Computed values

- AlSb (aluminium antimonide) (space group I-4m2, tetragonal), (100) surface, 10.9-Å-thick slab: rev-vdW-DF2 (remark: doubtful: it includes the strain energy of another functional's geometry) surface energy per unit area 0.56 J/m²
- InGa3N4 (space group P6_3mc, hexagonal), Zn substitutional on Ga (Zn_Ga), 1/12 substitution: r²SCAN computed max. energy gap near E_F 1.361 eV, computed energy separation between the highest filled and lowest empty states 0.000 eV [experiment: InGa3N4 (alloy, P63mc): band gap = 2.55 eV (film, 105 nm, 295 K, optical transmission)]